First-principles data

- Li8OF3 in R-3m: r2SCAN+rVV10 volume 12 Å³/atom
- LiTi2O4 in Imm2: r2SCAN volume 10 Å³/atom; vs lab value: LiTi2O4 (Fd-3m): volume = 10.55 Å³/atom (diffraction)
- K2TiOF4 in Pnma: r2SCAN+rVV10 volume 14 Å³/atom
- Y2O2(C2O4) in C2/m: r2SCAN volume 12 Å³/atom
- TlAs in P2_1/m: r2SCAN volume 29 Å³/atom
- CoYC in P4_2/mmc: r2SCAN volume 15 Å³/atom
- ThS in P6_3/mmc: r2SCAN volume 24 Å³/atom; vs lab value: ThS (Fm-3m): volume = 22.93 Å³/atom (diffraction)
- CrInF4 in P4/mmm: r2SCAN volume 15 Å³/atom
- FeCoO4 in Cmmm: r2SCAN volume 9 Å³/atom
- NaTe3 in Cmcm: r2SCAN+rVV10 volume 33 Å³/atom
- RuZr3 in P4/mmm: PBE volume 20 Å³/atom
- PbNiLa in P-6m2: r2SCAN volume 25 Å³/atom
- Hf2TcIn in P4/mmm: r2SCAN volume 19 Å³/atom
- Cu10KSe2 in P4/mmm: r2SCAN volume 15 Å³/atom
- Au2BaSi2 in I4/mmm: r2SCAN volume 21 Å³/atom
- ThAcKTe4S2 in I4mm: r2SCAN+rVV10 volume 31 Å³/atom
- Zr4N3H in Pm-3m: r2SCAN volume 12 Å³/atom
- Bi4Ba3KO12 in Pmm2: r2SCAN volume 16 Å³/atom
- TaThN3 in Imma: r2SCAN volume 13 Å³/atom
- PdRb3C2F in Amm2: r2SCAN+rVV10 volume 26 Å³/atom
- Pb2DyLi in P4/mmm: PBEsol volume 24 Å³/atom
- PbHgP14 in Pnma: r2SCAN volume 23 Å³/atom; vs lab value: volume = 21.27 Å³/atom (diffraction)
- InLi5B3 in C2/m: r2SCAN volume 14 Å³/atom
- InCdSbTe in R3m: r2SCAN+rVV10 volume 35 Å³/atom
- RuReLi2P2 in P-4m2: r2SCAN volume 15 Å³/atom
- CaTe2Br in Cmcm: r2SCAN+rVV10 volume 30 Å³/atom
- rock-salt TlBr in Fm-3m: r2SCAN volume 37 Å³/atom; vs lab value: TlBr (Pm-3m): volume = 31.52 Å³/atom (diffraction)
- HAsO2 in Pca2_1: r2SCAN+D4 volume 14 Å³/atom
- NaIr2Si2 in I4/mmm: r2SCAN volume 16 Å³/atom
- LiMgAlSe3 in Cm: HSE06 volume 24 Å³/atom
- marcasite-type FeP2 in Pnnm: r2SCAN volume 13 Å³/atom
- delta-GaSe in P6_3mc: r2SCAN+D4 volume 25 Å³/atom; vs lab value: volume = 24.41 Å³/atom (diffraction)